Simulation summary

DFT (r2SCAN) run on trigonal AlGaNAs (P3m1) finished: cell volume per atom = 16.3 Å^3/atom
MACE-MPA-0 (machine-learned potential) run on rhombohedral FeRuBi₂O₆ (R3), ε_biax = -1.2% in the (0001) plane (remark: not the ground state) finished: cell volume per atom = 12.9 Å^3/atom
DFT-PBE run on Ta3WC4 (C2/m), C2/m order with 46% unlike pairs finished: cell volume per atom = 11.0 Å^3/atom
DFT-PBE run on Cd2SeTe (R3m), -1% biaxial strain in the (0001) plane finished: cell volume per atom = 32.5 Å^3/atom
DFT (LDA) run on trigonal Ge₃SSeTe (P3m1) finished: cell volume per atom = 22.0 Å^3/atom
rev-vdW-DF2 run on monoclinic Mo₂TiWTe₈ (Pm) finished: cell volume per atom = 26.4 Å^3/atom
MACE-MPA-0 (machine-learned potential) run on trigonal YIn₄As₃N₈ (P3m1) finished: cell volume per atom = 16.2 Å^3/atom
PBE+U run on Na2LiCrO3 (P42/mnm) finished: cell volume per atom = 13.3 Å^3/atom
PET-OMAD-S (machine-learned potential) run on orthorhombic AlGaBiInSb₄ (Aem2) finished: cell volume per atom = 33.5 Å^3/atom
DFT (r2SCAN) run on NiTiO3 (R3c) finished: cell volume per atom = 10.0 Å^3/atom [lab value: NiTiO3 (R-3): volume 10.08 Å³/atom (diffraction)]
PET-OMat-S (machine-learned potential) run on cubic NaI (Pm3̄m) finished: cell volume per atom = 33.6 Å^3/atom [lab value: NaI (Fm-3m): volume 33.90 Å³/atom (diffraction)]
DFT-PBEsol run on cubic Ga₄ZnCdO₈ (F4̄3m), [110] axis strained uniaxially by -2.4% finished: cell volume per atom = 10.9 Å^3/atom
DFT (r2SCAN) run on bcc Ti finished: cell volume per atom = 17.2 Å^3/atom [lab value: volume 17.68 Å³/atom (298 K, diffraction)]
PET-MAD-S 1.6 (machine-learned potential) run on orthorhombic ZrHf₃N₂ (Amm2), [001] axis strained uniaxially by +1.2% finished: cell volume per atom = 15.6 Å^3/atom
DFT-PBE run on monoclinic ScYN₂ (Cm) finished: cell volume per atom = 13.2 Å^3/atom
DFT-PBE run on rhombohedral MnS (R3̄m), ε_biax = -2.25% in the (0001) plane finished: cell volume per atom = 16.4 Å^3/atom [lab value: unstrained MnS (F-43m): volume 21.95 Å³/atom (diffraction)]
PET-OMAD-S (machine-learned potential) run on orthorhombic Ti₂ZrHfN₄ (Cmmm), ε_biax = +4.5% in the (001) plane finished: cell volume per atom = 11.2 Å^3/atom
PET-OMAD-S (machine-learned potential) run on orthorhombic NbTaTi₂Si₂Ge₂ (Pmm2), ε_biax = -1% in the (010) plane finished: cell volume per atom = 15.3 Å^3/atom
DFT-PBEsol run on orthorhombic ZrSi₄Ge₅ (Imm2) finished: cell volume per atom = 22.7 Å^3/atom
EAM (force field) run on cubic MgCu (Pm3̄m) finished: cell volume per atom = 17.2 Å^3/atom
DFT-PBEsol run on orthorhombic CsCNS (Pnma) finished: cell volume per atom = 25.6 Å^3/atom [lab value: volume 26.31 Å³/atom (diffraction)]
PET-OMat-S (machine-learned potential) run on orthorhombic TaPb₂AlO₆ (Pmm2) finished: cell volume per atom = 12.6 Å^3/atom
Stillinger-Weber (force field) run on trigonal Cd₆SeSTe₄ (P3), [11̄00] axis strained uniaxially by +2.4% finished: cell volume per atom = 31.5 Å^3/atom
PBE+U run on monoclinic ReMn₂FeO₆ (P2₁/c) finished: cell volume per atom = 11.2 Å^3/atom
DFT (LDA) run on La2S3 (Pnma) finished: cell volume per atom = 23.6 Å^3/atom [lab value: volume 25.78 Å³/atom (diffraction)]
DFT-PBEsol run on LuAsO4 (I41/amd) finished: cell volume per atom = 12.4 Å^3/atom [lab value: volume 12.53 Å³/atom (diffraction)]
WC run on Cd2AsCl (R3m), +2.4% biaxial strain in the (0001) plane finished: cell volume per atom = 28.4 Å^3/atom
rev-vdW-DF2 run on orthorhombic BN (Fmm2) finished: cell volume per atom = 8.9 Å^3/atom [lab value: BN (F-43m): volume 5.91 Å³/atom (diffraction)]
DFT (r2SCAN) run on hcp Mg (P63/mmc), at 6 GPa finished: cell volume per atom = 19.9 Å^3/atom [lab value: Mg (P63/mmc) at ambient pressure: volume 23.79 Å³/atom (diffraction)]
PBE+D3 run on chalcopyrite ZnSiAs₂ finished: cell volume per atom = 21.6 Å^3/atom
revPBE run on rhombohedral GaIn₄As₅ (R3m), under 2 GPa pressure finished: cell volume per atom = 28.6 Å^3/atom
optB86b-vdW run on monoclinic SiGe (Pm) finished: cell volume per atom = 21.9 Å^3/atom